At the SevenNet-0 (machine-learned potential) level, Pt6Ag3Ni2Co (space group Pm) shows a lowest optical phonon at the zone centre (negative if imaginary) of 41.33 cm⁻¹.
At the DFT (PBEsol) level, W3Cr3Ge2 (space group R32) (on the lattice of V3Cr3Ge2) shows a calculated band gap of 0.00 eV.
According to HSE06 hybrid DFT, AlNiPdHf (space group F-43m) has a calculated band gap of 0.00 eV.
At the PET-OMat-S (machine-learned potential) level, Sn4AuAgLa2 (space group Amm2) shows a formation energy of -0.54 eV/atom.
At the HSE06 hybrid DFT level, Bi2CaO6 (space group P-31m) (+0.5% biaxial strain in the (10-10) plane) shows a calculated band gap of 2.75 eV.
According to GW (G₀W₀@HSE06), CrLiRbO4 (space group P63) has a calculated smallest direct gap of 6.630 eV.
According to HSE06 hybrid DFT, Sc4GeTe3 (space group Pm-3m) (remark: doubtful: it includes the strain energy of another functional's geometry) has a formation energy of -1.18 eV/atom.
According to r2SCAN meta-GGA, AgSr2LiP2 (space group Amm2) has an electron effective mass of 0.34 m_e.
At the PET-OMat-S (machine-learned potential) level, Pt5Si (space group P-62m) shows a lowest optical phonon at the zone centre (negative if imaginary) of -36.21 cm⁻¹.
At the DFT (PBEsol) level, AlIn5B2N8 (space group P3m1) (at 3 GPa) shows a volume of 12.2 Å³/atom.
According to r2SCAN meta-GGA, SnGe3 (space group I-42d) has a density of states within about 0.2 eV of the Fermi level of 0.007 states/eV per atom.
At the DFT (PBEsol) level, 18R-ZnS (space group R3m) shows a volume of 19.2 Å³/atom. Experiment gives ZnS (8-layer polytype, P63mc) a volume of 19.71 Å³/atom (diffraction).
At the PBEsol+D3(BJ) level, Bi2CdS4 (space group R-3m) (-0.75% uniaxial strain along [1-100]) shows an electron effective mass of 0.17 m_e.
According to HSE06 hybrid DFT, Pb2GeBr6 (space group R-3m) (remark: doubtful: it includes the strain energy of another functional's geometry) has a formation energy of -0.87 eV/atom.
At the optPBE-vdW level, CeBiO2Te (space group P21/m) shows a density of states within about 0.2 eV of the Fermi level of 1.347 states/eV per atom, a spin polarisation near the Fermi level of 88.43 % and a largest spin moment on one atom of 0.833 μB.
At the DFT (PBEsol) level, AlMo6Si (space group P4/mmm) (remark: doubtful: the cell is unstable against strain in DFT) shows an elastic constant C11 of 211.8 GPa, an elastic constant C12 of 284.1 GPa, an elastic constant C13 of 221.8 GPa, an elastic constant C33 of 274.6 GPa and an elastic constant C44 of 60.65 GPa.